DFT results

Compound & Symmetry & Case & Functional & Remark & Result & measured \\
\hline
GaAlP2 & P3m1, #156 & shear strain of +3.6% between the [1-100] and [0001] directions & PET-OMAD-S (machine-learned potential) & - & orientation-averaged phonon thermal conductivity at 300 K 41.93 W/(m·K); in-plane (⊥ c) lattice thermal conductivity at 300 K 45.49 W/(m·K); κph ∥ c at 300 K 34.80 W/(m·K); mean κ_lat of the monoisotopic crystal at T = 300 K 42.86 W/(m·K) & - \\
InAlN2 & R3m, #160 & +1.6% biaxial strain parallel to (10-10) & PET-OMat-S (machine-learned potential) & - & orientation-averaged phonon thermal conductivity at 300 K 62.70 W/(m·K); in-plane (⊥ c) lattice thermal conductivity at 300 K 68.40 W/(m·K); κph ∥ c at 300 K 51.29 W/(m·K); mean κ_lat of the monoisotopic crystal at T = 300 K 63.27 W/(m·K) & - \\
MgZnO2 & P-6m2, #187 & - & PET-OMat-S (machine-learned potential) & - & orientation-averaged phonon thermal conductivity at 300 K 23.76 W/(m·K); in-plane (⊥ c) lattice thermal conductivity at 300 K 19.25 W/(m·K); κph ∥ c at 300 K 32.78 W/(m·K); mean κ_lat of the monoisotopic crystal at T = 300 K 24.56 W/(m·K) & - \\
CdI2-type tin diselenide & - & - & r²SCAN+D3(BJ) & doubtful: two programs disagree under rVV10 & orientation-averaged phonon thermal conductivity at 300 K 6.950 W/(m·K); κph ∥ c at 300 K 1.345 W/(m·K); mean κ_lat of the monoisotopic crystal at T = 300 K 7.083 W/(m·K) & thermal conductivity 6.9 W/(m K) (single crystal, in the basal plane, 300 K, laser flash), thermal conductivity 0.9 W/(m K) (single crystal, along c, 300 K, laser flash) \\
BeZnSe2 & Pmc21 & - & PET-MAD-S 1.6 (machine-learned potential) & - & orientation-averaged phonon thermal conductivity at 300 K 18.36 W/(m·K); mean κ_lat of the monoisotopic crystal at T = 300 K 20.04 W/(m·K) & - \\
normal spinel magnesium orthostannate & - & - & PET-OMAD-S+D3(BJ) (machine-learned potential) & - & orientation-averaged phonon thermal conductivity at 300 K 28.61 W/(m·K); mean κ_lat of the monoisotopic crystal at T = 300 K 30.10 W/(m·K) & - \\
Ga2Al3N5 & I4/mmm, #139 & 8 GPa & r²SCAN & - & orientation-averaged phonon thermal conductivity at 300 K 33.99 W/(m·K); in-plane (⊥ c) lattice thermal conductivity at 300 K 37.30 W/(m·K); mean κ_lat of the monoisotopic crystal at T = 300 K 34.30 W/(m·K) & - \\
LiO (lithium peroxide) & P-62m, #189 & +2% uniaxial deformation along [1-100] & PET-OMAD-S (machine-learned potential) & - & orientation-averaged phonon thermal conductivity at 300 K 5.574 W/(m·K); in-plane (⊥ c) lattice thermal conductivity at 300 K 4.479 W/(m·K); κph ∥ c at 300 K 7.765 W/(m·K); mean κ_lat of the monoisotopic crystal at T = 300 K 5.592 W/(m·K) & - \\